First-principles data

SrB2PbO6 in R-3 by HSE06 => calculated band gap 3.74 eV
Co4Al3Ge in Pmmm by PBEsol => calculated band gap 0.00 eV
ZrTa2C in Cmmm by PBEsol => formation energy from the elements -0.45 eV per atom
CoNi2In3 in P-3m1 by HSE06 => magnetic moment per atom 0.33 μ_B/atom
Ca2NbN3 in C2/c, -2% biaxial strain in the (010) plane by HSE06 => calculated minimum direct band gap 3.423 eV
ZnP2 (zinc diphosphide) in Pna21, at 5 GPa by r²SCAN => average electron effective mass 0.46 m_e
TiAlCu3 in R-3m, R-3m order with 57% unlike pairs by SevenNet-0 (machine-learned potential) => formation energy from the elements -0.22 eV per atom
Y3Pt2Ni3 in P-62m, on the lattice of Y3Pt2Au3 by PBEsol => calculated band gap 0.00 eV
SrAg3Al2 in P6/mmm, -1.5% uniaxial strain along [0001] by AM05 (remark: doubtful) => E_strain 1.729 meV/atom
PbSnTe2 in P4/mmm by LAK => average volume per atom 36.3 Å³ per atom
AgZn5 in P-62m by LDA => average volume per atom 13.3 Å³ per atom
Y3Ni3Sn in Cmcm by HSE06 => calculated band gap 0.00 eV
Co6CuNi5 in Immm by MACE-MPA-0 (machine-learned potential) => incompressibility 212 GPa
CSe2 (carbon diselenide) in Cmce by r2SCAN+D3(BJ) => average electron effective mass 1.13 m_e
Ca6SnSiO2 in P4/mmm, -2.4% biaxial strain in the (110) plane by r²SCAN => average volume per atom 20.9 Å³ per atom
C5H6O2 in P21/c, at 1.5 GPa by HSE06+D3(BJ) (remark: without LO-TO splitting) => highest-frequency Γ mode without LO–TO splitting 3258 cm⁻¹
TiSnPtS6 in Cm by mBEEF (remark: doubtful) => average electron effective mass 0.82 m_e
Ni2Fe in P2/m, +5.4% shear strain between [010] and [001] by PBEsol => near-Fermi-level density of states (DOS, window half-width ≈ 0.2 eV) 0.927 states/eV per atom, spin polarization near EF -62.90 %, largest local magnetic moment (spin contribution) 2.593 μB, E_strain 7.482 meV/atom, shear stress τ 4.132 GPa
BaCa2Ag2Ga2 in R-3m, on the lattice of BaCa2Zn2Ga2 by r²SCAN => calculated band gap 0.00 eV
double perovskite Ca2LaNbO6, +1% uniaxial strain along [001] by r²SCAN => lattice constant a 5.659 Å, b 5.978 Å, cell parameter along the c axis 10.06 Å, crystal density 4.832 g/cm3, mean nearest-neighbour (NN) spacing 2.099 Å, shortest Nb–neighbor distance in the first coordination shell 1.979 Å
PbTe (lead(II) telluride) in P63/mmc, +1% uniaxial strain along [0001] by PBEsol0 => calculated minimum direct band gap 1.080 eV, median optical transition energy E_med 3.238 eV; vs observed: unstrained PbTe (rocksalt, Fm-3m): smallest direct gap 0.32 eV (300 K)
UFe4Si4 in I4/m, +3.6% biaxial strain in the (001) plane by MS0 (remark: not the ground state) => magnetic moment per atom 0.39 μ_B/atom
W2SeTe3 in Pm, +2.25% biaxial strain in the (001) plane, other dimensions held by r2SCAN+D3(BJ) => mean nearest-neighbour (NN) spacing 2.665 Å, shortest W–neighbor distance in the first coordination shell 2.526 Å, longest W bond length in the first coordination shell 2.889 Å
full-Heusler MnCo2Ge, -2% biaxial strain in the (111) plane by LDA => magnetic moment per atom 1.25 μ_B/atom; vs observed: unstrained MnCo2Ge (Fm-3m): saturation moment per atom 1.278 μB (saturation magnetisation)
Sc2MnAuC in P4/mmm by PBEsol+SOC (remark: not the ground state; doubtful) => magnetic moment per atom 0.23 μ_B/atom
UBi2O6 in P-3m1 by PBEsol => static εr 41.5
SrSiF6 in R-3 by optPBE-vdW => average electron effective mass 0.55 m_e
Hf5Pt3 in P4/mmm by LDA => near-Fermi-level density of states (DOS, window half-width ≈ 0.2 eV) 0.645 states/eV per atom
GePTe3 in R-3 by rev-vdW-DF2 => average volume per atom 28.7 Å³ per atom
Tl2CuCl2Br2 in I4/mmm, -1% biaxial strain in the (110) plane by MACE-MPA-0 (machine-learned potential) => average volume per atom 28.9 Å³ per atom
K2FeSe2 in Ibam by LDA => largest local magnetic moment (spin contribution) 3.249 μB
HfSn2Te6 in C2/m, -0.5% uniaxial strain along [001] by LDA (remark: doubtful) => near-Fermi-level density of states (DOS, window half-width ≈ 0.2 eV) 0.517 states/eV per atom